First-principles data

When CuAl (P6/mmm) is calculated with PBEsol, the density of states within about 0.2 eV of the Fermi level is 0.286 states/eV per atom.
When CaCuSiGe₂ (#107) is calculated with HSE06, the density of states within about 0.2 eV of the Fermi level is 0.185 states/eV per atom.
When Ba2AuCuAl6 (R-3m) is calculated with HSE06, the density of states within about 0.2 eV of the Fermi level is 0.289 states/eV per atom.
We ran HSE06 on ZnSnSb2 (R3m) and found that its density of states within about 0.2 eV of the Fermi level is 0.043 states/eV per atom.
We ran PBEsol on Au₆AgPd (#65) and found that its density of states within about 0.2 eV of the Fermi level is 0.321 states/eV per atom, its shear modulus (Hill average) is 33.53 GPa, its Young's modulus (Hill average) is 94.48 GPa, its Poisson's ratio (Hill average) is 0.409, its longitudinal speed of sound in a polycrystal is 3.532 km/s and its transverse speed of sound in a polycrystal is 1.385 km/s.
When hexagonal close-packed Ti (ε_[112̄0] = -1%, uniaxial) is calculated with r²SCAN+rVV10, the density of states within about 0.2 eV of the Fermi level is 0.927 states/eV per atom, the mean Fermi velocity is 3.124 10⁵ m/s, the energy relative to the unstrained cell is 1.008 meV/atom and the uniaxial stress, positive in tension is -1.412 GPa.
We ran LDA on NiAs-type TiAs (#194) and found that its density of states within about 0.2 eV of the Fermi level is 0.777 states/eV per atom and its mean Fermi velocity is 3.114 10⁵ m/s.
When NiCu₃Ga₂ (#164) is calculated with MS2, the density of states within about 0.2 eV of the Fermi level is 0.518 states/eV per atom.
When TiNiSi₄ (#166) (ε_[112̄0] = +1.5%, uniaxial) is calculated with LDA, the density of states within about 0.2 eV of the Fermi level is 0.362 states/eV per atom, the energy relative to the unstrained cell is 1.702 meV/atom and the uniaxial stress, positive in tension is 2.536 GPa.
When CaAgSn₃ (#107) (fixed BaAgSn₃ cell) is calculated with AM05+U+SOC, the density of states within about 0.2 eV of the Fermi level is 0.374 states/eV per atom.
We ran HSE06 on MgGa (#187) and found that its density of states within about 0.2 eV of the Fermi level is 0.313 states/eV per atom and its mean Fermi velocity is 13.70 10⁵ m/s.
We ran r²SCAN on ZrNi₂P₂ (#139) and found that its density of states within about 0.2 eV of the Fermi level is 0.337 states/eV per atom.
When Nb₃Mo₃AlSn (#146) is calculated with OFR2, the density of states within about 0.2 eV of the Fermi level is 0.680 states/eV per atom.
We ran PBEsol on NiRhAl₂ (#160) and found that its density of states within about 0.2 eV of the Fermi level is 0.614 states/eV per atom, its mean Fermi velocity is 3.911 10⁵ m/s, its shear modulus (Hill average) is 72.66 GPa, its Young's modulus (Hill average) is 187.9 GPa, its elastic constant C11 is 238.8 GPa and its elastic constant C12 is 102.8 GPa.
When ordered Ge₀.₂₅Si₀.₇₅ (#148) is calculated with SG4, the density of states within about 0.2 eV of the Fermi level is 0.148 states/eV per atom.
We ran PBEsol on D022-Mn3Ga (I4/mmm) and found that its density of states within about 0.2 eV of the Fermi level is 0.867 states/eV per atom, its mean Fermi velocity is 2.798 10⁵ m/s, its spin polarisation near the Fermi level is -48.56 % and its largest spin moment on one atom is 2.549 μB. In the lab, it shows an ordered moment of 2 μB (powder, for Mn, neutron diffraction).
We ran WC on HfNbRuZn (#139) (applied [001]–[110] shear of +1.12%) and found that its density of states within about 0.2 eV of the Fermi level is 0.804 states/eV per atom.
We ran optB88-vdW on hexagonal MoP (+0.5% (0001) biaxial strain) and found that its density of states within about 0.2 eV of the Fermi level is 0.434 states/eV per atom, its mean Fermi velocity is 5.673 10⁵ m/s, its Drude plasma energy (mean over directions) is 5.240 eV, its Drude plasma energy (in the basal plane) is 4.960 eV, its Drude plasma energy (along c) is 5.760 eV and its resistivity times mean free path, ρλ (mean over directions) is 11.42 10⁻¹⁶ Ω m².
When Nb3Pd2 (I4/mmm) (-1.5% biaxial strain in the (001) plane) is calculated with AM05, the density of states within about 0.2 eV of the Fermi level is 0.725 states/eV per atom.
We ran HSE06 on Y4RuCo (I422) (on the lattice of Sc4RuCo) and found that its density of states within about 0.2 eV of the Fermi level is 0.794 states/eV per atom.
When NbZr3C2N2 (Cmmm) is calculated with BEEF-vdW, the density of states within about 0.2 eV of the Fermi level is 0.332 states/eV per atom.
When Nb₂Mo₄RhPt (#47) is calculated with rMS-RPBEl, the density of states within about 0.2 eV of the Fermi level is 1.273 states/eV per atom.
When SnAgGe (#216) (fixed SnPtGe cell) is calculated with r²SCAN+rVV10, the density of states within about 0.2 eV of the Fermi level is 0.483 states/eV per atom.
When SnCd₃SSe₃ (#160) (fixed SnGe₃SSe₃ cell) is calculated with MS0, the density of states within about 0.2 eV of the Fermi level is 0.114 states/eV per atom.
We ran HSEsol on MnAu2Ga (Fm-3m) (on the lattice of MnCu2Ga) and found that its density of states within about 0.2 eV of the Fermi level is 0.263 states/eV per atom, its spin polarisation near the Fermi level is -23.67 % and its largest spin moment on one atom is 4.034 μB.
When Y₂Pd₂Ge (#71) (fixed La₂Pd₂Ge cell) is calculated with SCAN, the density of states within about 0.2 eV of the Fermi level is 0.535 states/eV per atom.
When LaAg₃Si₂ (#65) is calculated with HISS+SOC, the density of states within about 0.2 eV of the Fermi level is 0.281 states/eV per atom.
We ran WC on ordered Ba₀.₅Sr₀.₅AgGa (#164) and found that its density of states within about 0.2 eV of the Fermi level is 0.881 states/eV per atom.
When ScAu4 (I4/m) (+1.6% uniaxial strain along [110]) is calculated with LAK, the density of states within about 0.2 eV of the Fermi level is 0.278 states/eV per atom.
We ran r²SCAN-L on ScAuCo4 (F-43m) and found that its density of states within about 0.2 eV of the Fermi level is 1.131 states/eV per atom, its spin polarisation near the Fermi level is -79.61 % and its largest spin moment on one atom is 1.595 μB.
When TaSi2 (Cmcm) is calculated with rev-vdW-DF2, the density of states within about 0.2 eV of the Fermi level is 0.418 states/eV per atom.
When TaNi2Ga (Fm-3m) is calculated with WC, the density of states within about 0.2 eV of the Fermi level is 0.551 states/eV per atom and the mean Fermi velocity is 3.652 10⁵ m/s.